{"formula": "Y2SrF8", "sg": "C2/m, #12", "case": "-1% strain applied along the [001] axis", "xc": "GGA-PBEsol", "direction-averaged optical dielectric constant": 2.575, "zero-frequency electronic refractive index (directional average)": 1.605}
{"formula": "In2Pb3O5Se", "sg": "P4/mmm, #123", "xc": "GGA-PBEsol", "ΔHf [eV per atom]": -1.08}
{"formula": "Pb2RhRuBa2", "sg": "P-4m2, #115", "xc": "PET-MAD-S 1.6 (machine-learned potential)", "elastic stiffness coefficient c44 [GPa]": 15.03, "Poisson's ratio (Voigt–Reuss–Hill average)": 0.271, "longitudinal wave velocity of the polycrystalline aggregate [km s⁻¹]": 2.733, "isotropic aggregate VS [km s⁻¹]": 1.533, "Debye temperature (elastic) [K]": 163.9}
{"formula": "15R-SiC", "sg": "R3m", "case": "at 5 GPa", "xc": "PET-OMat-S (machine-learned potential)", "atomic volume [Å³ per atom]": 10.3, "experiment": "SiC (P3m1) at ambient pressure: volume 10.35 Å³/atom (diffraction)"}
{"formula": "Nb2SrBaO6", "sg": "Fm-3m, #225", "case": "pressure: 2.5 GPa", "xc": "HSE", "density of states within about 0.2 eV of the Fermi energy [states/eV per atom]": 0.203}
{"formula": "PdNiRh4La2B2", "sg": "I4/mmm, #139", "case": "+3% strain along [001], no Poisson relaxation", "xc": "SCAN+rVV10", "density of states within about 0.2 eV of the Fermi energy [states/eV per atom]": 0.226}
{"formula": "Au2In2Sb", "sg": "P-3m1", "xc": "GGA-PBEsol", "ΔHf [eV per atom]": -0.11}
{"formula": "LiTaF6", "sg": "C2/m", "xc": "r2SCAN+D3(BJ)", "remark": "doubtful", "orientationally averaged effective hole mass (harmonic average) [m₀]": 3.873}
{"formula": "LiNa3Cl3Br", "sg": "P4/mmm, #123", "xc": "BEEF-vdW", "atomic volume [Å³ per atom]": 23.0}
{"formula": "W3Hf", "sg": "P4/mmm, #123", "case": "constrained to the HfNb3 lattice", "xc": "GGA-PBEsol", "in-plane ρλ product [10⁻¹⁶ Ω m²]": 6.734, "ρ × λ parallel to the c axis [10⁻¹⁶ Ω m²]": 7.564}
{"formula": "Mo7Ti", "sg": "P4/mmm, #123", "case": "-2% (001) biaxial strain", "xc": "EAM (force field)", "E_strained − E_unstrained [meV per atom]": 17.35, "mean in-plane stress σ∥ (positive = tensile) [GPa]": -8.835}
{"formula": "NiRu2W", "sg": "P4/mmm, #123", "case": "+1% strain applied along the [001] axis", "xc": "r²SCAN", "atomic volume [Å³ per atom]": 13.3}
{"formula": "Ga2Tl2S2TeSe", "sg": "Pm, #6", "xc": "r²SCAN", "remark": "doubtful: it relaxed to a cell whose proportions differ from the given one's by over 8%", "ΔHf [eV per atom]": -0.41}
{"formula": "Nb2Ru", "sg": "I4/mcm", "xc": "MACE-MPA-0 (machine-learned potential)", "lowest optical phonon frequency at Γ (imaginary shown as negative) [cm^-1]": 56.10}
{"formula": "Ca4AuCu", "sg": "I422", "case": "+2% biaxial strain in the (001) plane", "xc": "r²SCAN", "lattice constant a [Å]": 7.375, "lattice constant c [Å]": 6.561, "mass density [g/cm^3]": 3.916, "mean NN distance [Å]": 3.166, "minimum first-shell distance around Cu [Å]": 3.166, "maximum first-shell Cu–neighbour separation r_max [Å]": 3.281}
{"formula": "Mo2WTaAs4", "sg": "Amm2, #38", "xc": "PET-OMat-S (machine-learned potential)", "remark": "without LO-TO splitting", "top zone-centre optical mode [cm^-1]": 271}
{"formula": "YBiO2S", "sg": "P3m1", "xc": "LC-ωPBE", "calculated lowest direct bandgap [eV]": 8.307}
{"formula": "Pt3CoCa2", "sg": "R-3m, #166", "xc": "HSE", "remark": "not the ground state", "lowest optical phonon frequency at Γ (imaginary shown as negative) [cm^-1]": 65.06}
{"formula": "AuPt", "sg": "P4/nmm, #129", "case": "superlattice with 2/2 periodicity", "xc": "GGA-PBEsol", "atomic volume [Å³ per atom]": 16.0}
{"formula": "InAgPdMg", "sg": "F-43m, #216", "xc": "MS-B86bl", "density of states within about 0.2 eV of the Fermi energy [states/eV per atom]": 0.292, "Fermi-surface average of vF [10⁵ m/s]": 12.06}
{"formula": "La2LuNi2", "sg": "Cmmm", "xc": "GGA-PBEsol", "density of states within about 0.2 eV of the Fermi energy [states/eV per atom]": 0.798, "shear modulus (VRH average) [GPa]": 17.43, "Young's modulus (Voigt–Reuss–Hill average) [GPa]": 47.61, "unscreened plasma energy averaged over polarisation directions [eV]": 3.095, "orientation-averaged ρλ product [10⁻¹⁶ Ω m²]": 18.11, "Poisson's ratio (Voigt–Reuss–Hill average)": 0.366}
{"formula": "TiNa2Rb2Te4", "sg": "C222, #21", "xc": "PET-MAD-S 1.6 (machine-learned potential)", "remark": "without LO-TO splitting", "top zone-centre optical mode [cm^-1]": 284}
{"formula": "TiTlAuAg2Te4", "sg": "P-42m, #111", "xc": "HSE", "mass density [g/cm^3]": 6.407, "mean NN distance [Å]": 2.756, "lattice constant a [Å]": 6.864, "lattice constant c [Å]": 6.466, "average distance from the Te site to its 4 nearest neighbors [Å]": 2.778}
{"formula": "SnVO2", "sg": "R-3m, #166", "xc": "r²SCAN", "ΔHf [eV per atom]": -1.88}